Simulation summary

hybrid DFT (HSE06) predicts that Ir4Ni (R-3m, no. 166) (-1% biaxial strain in the (0001) plane) has an electronic DOS in a window of about ±0.2 eV centered on the Fermi energy of 0.724 states/eV per atom, an energy relative to the unstrained structure of 6.728 meV per atom and an average in-plane stress (tensile positive) of -8.452 GPa.
PET-MAD-S 1.6 (machine-learned potential) predicts that Zr8Se3S (Imm2, no. 44) has an E_f of -1.07 eV atom⁻¹.
DFT (PBEsol) predicts that HfZr2BC (C2/c, no. 15) (remark: doubtful: it relaxed to a cell whose proportions differ from the given one's by over 8%) has a compression modulus of 155 GPa.
LDA (VWN) predicts that anti-CdI2-type Ti2O (P-3m1, no. 164) has an electronic DOS in a window of about ±0.2 eV centered on the Fermi energy of 0.360 states/eV per atom and an avg. Fermi velocity vF of 3.832 10⁵ m/s.
DFT (r2SCAN) gives YAlO3 (Imma) (-2% uniaxial strain along [100]) an atomic volume of 10.0 Å^3/atom. In the lab, unstrained YAlO3 (P63/mmc) shows a volume of 12.34 Å³/atom (diffraction).
rev-vdW-DF2 gives Cs2KAgF6 (Fm-3m) (remark: doubtful: a missing or small moment may come from starting with too little spin, or none) an electronic DOS in a window of about ±0.2 eV centered on the Fermi energy of 1.037 states/eV per atom.
r2SCAN+D3(BJ)-ATM gives CaAlNO (Pmc2_1, no. 26) (remark: without LO-TO splitting) a highest-frequency Γ mode without LO–TO splitting of 745 cm-1.
DFT (r2SCAN) gives MgIrZn (Amm2, no. 38) an E_f of -0.35 eV atom⁻¹.
DFT (PBEsol) predicts that Cd4HgSe2Te3 (R3m, no. 160) has a compression modulus of 45 GPa.
MACE-MPA-0 (machine-learned potential) gives Ti4AuAsN2 (P-6m2, no. 187) a C44 of 68.78 GPa, a ν (Hill average) of 0.314, a longitudinal sound velocity vl (polycrystalline) of 5.866 km/s, a transverse sound velocity vt of the polycrystalline aggregate of 3.057 km/s and an elastic Debye temperature θD of 429.9 K.
DFT (r2SCAN) predicts that Cu3NiAl8 (Pm-3m, no. 221) (on the lattice of NiPt3Al8) (remark: doubtful) has an electronic DOS in a window of about ±0.4 eV centered on the Fermi energy of 0.288 states/eV per atom.
vdW-DF-cx gives Zr3Ti3Ge2P (P-62m) an atomic volume of 17.2 Å^3/atom.
DFT (r2SCAN) predicts that CaTiPt2Ga (I-4m2, no. 119) has a computed band gap of 0.00 eV.
DFT (r2SCAN) predicts that V2Au (P-1, no. 2) has a lattice constant a of 3.170 Å, a unit-cell edge length b of 4.944 Å, a length of lattice vector c of 6.196 Å, a volumetric mass density of 11.32 g/cm^3, a mean NN distance of 2.553 Å and an average nearest-neighbor distance around V (CN = 10) of 2.663 Å.
DFT (PBEsol) gives CsInMo2O8 (P-3m1, no. 164) (on the lattice of RbInMo2O8) (remark: without LO-TO splitting) a highest-frequency Γ mode without LO–TO splitting of 980 cm-1.
HISS gives Hf3Cu2 (I4/mmm, no. 139) (at 4 GPa) an electronic DOS in a window of about ±0.2 eV centered on the Fermi energy of 0.480 states/eV per atom.